| Compound | Space group | Theory | Result | observed |
|---|---|---|---|---|
| Ba4Ge3S9Cl2 | P63 | HSE06+D3 | calculated least direct gap 3.87 eV | band gap = 2.91 eV (hexagonal) |
| zinc blende ZnSe | F-43m | HSE06 | energy of formation -0.9 eV per atom | formation enthalpy = -164.5 kJ/mol, or -0.8525 eV/atom (α, 298.15 K, vapour pressure) |
| AlB2-type HfB2 | P6/mmm | HSE06 | isotropic shear modulus 263 GPa; isotropic Young's modulus 591 GPa; isotropic Poisson's ratio 0.123; elastic constant C11 639 GPa; elastic constant C12 62.8 GPa; elastic constant C13 120 GPa | shear modulus = 236 GPa (hexagonal, average shear modulus), Young's modulus = 497 GPa (polycrystal), Poisson's ratio = 0.12 (AlB2 type) |
| rock-salt VN | Fm-3m | LAK | lattice constant a 4.200 Å | a = 4.13 Å (B1 (rock-salt), approximate composition) |
| cubic cesium tin chloride | Pm-3m | PBE | energy of formation -1.5 eV per atom | - |
| cobalt monoboride | Pnma | LAK | energy of formation -0.1 eV per atom | - |
| tetragonal dimanganese antimonide | P4/nmm | LAK | energy of formation -0.1 eV per atom | formation enthalpy = -7.8 kcal/mol (298 K) |
| rhombohedral perovskite lanthanum aluminate | - | revPBE+D3 | lattice constant a 5.371 Å; lattice constant c 13.091 Å | a = 3.791 Å (rhombohedral perovskite, pseudocubic cell) |